* Ge1 Ir1 Pt1 Si1 [Pm]: DFT-r2SCAN atomic volume 15.3 Å^3/atom
* C2 Nb1 Ta1 [R-3m]: DFT (LDA) atomic volume 10.8 Å^3/atom
* Ge2 Nb1 Sn1 [P-4m2]: vdW-DF-cx atomic volume 27.8 Å^3/atom
* Pb2Sn8Se5Te5 [Cm], -0.8% biaxial strain in the (001) plane: DFT-r2SCAN atomic volume 30.8 Å^3/atom
* cubic SrZrO₃: DFT-PBE atomic volume 14.7 Å^3/atom [lab value: SrZrO3 (Pnma): volume = 13.79 Å³/atom (diffraction)]
* Ruddlesden-Popper Sr2HfO4 [I4/mmm]: SCAN atomic volume 15.0 Å^3/atom
* Br2 O2 W1 [Pmma], -0.5% uniaxial strain along [100]: rev-vdW-DF2 atomic volume 24.9 Å^3/atom
* Si4 Ta1 Ti3 [Pmmm], +3% biaxial strain in the (001) plane: PET-MAD-S 1.6 (machine-learned potential) atomic volume 15.3 Å^3/atom
* Cu2 S1 Se1 [P3m1], +1% biaxial strain in the (0001) plane: PET-OMat-S (machine-learned potential) atomic volume 18.9 Å^3/atom
* C1 Si7 [Amm2], -0.5% uniaxial strain along [010]: Tersoff (force field) atomic volume 17.1 Å^3/atom
* Cd1 O2 Zn1 [R3m], -1% biaxial strain in the (11-20) plane: SevenNet-l3i5+D3(BJ) (machine-learned potential) atomic volume 14.2 Å^3/atom
* Ge1 Nb1 O8 Sc1 Si1 [I-4m2]: SevenNet-l3i5 (machine-learned potential) atomic volume 11.2 Å^3/atom
* O3-NaCrO2 [R-3m], at 5 GPa: MACE-MPA-0 (machine-learned potential) atomic volume 10.5 Å^3/atom
* Ni1 Si1 [F-43m], at 12 GPa: DFT-PBE atomic volume 15.6 Å^3/atom [lab value: Ni1 Si1 (Pnma) at ambient pressure: volume = 12.10 Å³/atom (diffraction)]
* I7 Se1 Ta3 [P6₃mc], at 2 GPa: PET-OMAD-S+D3(BJ) (machine-learned potential) atomic volume 26.5 Å^3/atom
* B2 CsCl, +1% biaxial strain in the (111) plane: SevenNet-0 (machine-learned potential) atomic volume 37.6 Å^3/atom [lab value: unstrained CsCl (Pm-3m): volume = 35.04 Å³/atom (diffraction)]
* CuAu-ordered InGaSb₂: DFT-PBEsol atomic volume 31.6 Å^3/atom
* BaCdMgTeO6 [F-43m]: SevenNet-0 (machine-learned potential) atomic volume 13.1 Å^3/atom
* Ba3Pb2 [P43212]: DFT-PBEsol atomic volume 39.7 Å^3/atom
* O4 Ti1 Zr1 [P-4m2]: PET-OMat-S (machine-learned potential) atomic volume 10.9 Å^3/atom
* InGaTe3 [R32]: MACE-MPA-0 (machine-learned potential) atomic volume 30.6 Å^3/atom
* Cu1 S2 Sb1 [R3m]: MACE-MPA-0 (machine-learned potential) atomic volume 23.0 Å^3/atom [lab value: Cu1 S2 Sb1 (Pnma): volume = 20.70 Å³/atom (diffraction)]
* Mo4 Re1 [C2/m]: PET-OMat-S (machine-learned potential) atomic volume 15.6 Å^3/atom
* Mg4Zn3O7 [R-3m], +2.4% biaxial strain in the (0001) plane: MACE-MPA-0 (machine-learned potential) atomic volume 10.2 Å^3/atom
* Br1 I2 K1 Sn1 [Amm2], at 6 GPa: DFT-r2SCAN atomic volume 36.4 Å^3/atom
* Ti5Al2C3 [R-3m], -2% biaxial strain in the (0001) plane: DFT-PBE atomic volume 12.9 Å^3/atom
* Co1 Ga3 [P4₂/mnm], -1% uniaxial strain along [100]: DFT-PBE atomic volume 15.9 Å^3/atom [lab value: unstrained Co1 Ga3 (P42/mnm): volume = 15.64 Å³/atom (diffraction)]
* Na4 Pt1 Ru1 Sb4 [C2/m], +2.25% uniaxial strain along [010]: DFT-r2SCAN atomic volume 25.5 Å^3/atom
* ScNiZn2 [Fm-3m]: PW91 atomic volume 14.8 Å^3/atom
* Hg6 S2 Se1 Te3 [P31m], -0.75% biaxial strain in the (10-10) plane: DFT-PBEsol atomic volume 30.2 Å^3/atom
* V3Re7 [P3m1]: MACE-MPA-0 (machine-learned potential) atomic volume 14.8 Å^3/atom
* CsCl-type FeAl, at 7.5 GPa: DFT-PBEsol atomic volume 11.1 Å^3/atom [lab value: FeAl (Pm-3m) at ambient pressure: volume = 12.32 Å³/atom (diffraction)]